First-principles data

| formula | space group | system | method | remark | result | experiment |
|---|---|---|---|---|---|---|
| RuAgNaCl₆ | P312 | - | HSE | doubtful: the run may have ended in a false, metastable or unconverged electronic or spin state | theoretical band gap 0.00 eV | - |
| AlBa₂SbO₆ | Fm3̄m | - | MACE-MPA-0 (machine-learned potential) | - | arithmetic mean of the Voigt and Reuss shear moduli 81.35 GPa; Hill-averaged Young's modulus 205.3 GPa; C11 200.0 GPa; C12 115.6 GPa; C44 126.0 GPa; polycrystalline Poisson's ratio ν (Hill average) 0.262 | - |
| InNi₃ | P6₃/mmc | at 12 GPa | HSE | - | theoretical band gap 0.00 eV | InNi3 (P63/mmc) at ambient pressure: band gap 0 eV (a metal, no gap) |
| Al₃Rh | P6₃/mmc | - | PET-MAD-S 1.6 (machine-learned potential) | - | C44 47.40 GPa; polycrystalline Poisson's ratio ν (Hill average) 0.311; longitudinal sound speed in the polycrystalline material 6.411 km s⁻¹; aggregate shear-wave velocity V_S 3.359 km s⁻¹; elastic-constant Debye temperature T_D 451.4 K | - |
| SnCd₂S₃ | C2/m | C2/m order | r²SCAN | - | harmonic mean of the directional hole effective masses 0.355 m0; total energy with respect to the Immm-ordered phase -9.951 meV/atom | - |
| CSe₂ | Pa3̄ | - | HSEsol | - | conduction-band effective mass 1.57 m0 | - |
| MnAlBSnO6 | R3 | on the lattice of HgAlBSnO6 | r²SCAN | doubtful: a control may not isolate what it is meant to, or may not be quite as described | harmonic mean of the directional hole effective masses 3.837 m0 | - |
| Pt4Si5 | I4/mmm | - | MACE-MPA-0 (machine-learned potential) | doubtful: it relaxed to a cell whose proportions differ from the given one's by over 8% | ΔH_f -0.08 eV atom⁻¹ | - |
| AuRbCs₄O₂Se | P4/mmm | - | LDA | doubtful: it includes the strain energy of another functional's geometry | ΔH_f -1.18 eV atom⁻¹ | - |
| ZnSe | Fm-3m | - | r2SCAN+D3(BJ) | - | cell volume per atom 18.4 Å3/atom | ZnSe (F-43m): volume 22.55 Å³/atom (diffraction) |
| Ru₅ZrSi₄ | P4/mmm | +3.38% shear strain between [001] and [100] | r²SCAN | - | average nearest-neighbor distance ⟨d_NN⟩ 2.504 angstrom; min. Zr–1NN distance 2.843 angstrom; d_max from Zr to its first coordination shell 3.250 angstrom | - |
| Pd₅Si | Cmmm | - | GGA-PBEsol | - | ΔH_f -0.31 eV atom⁻¹ | - |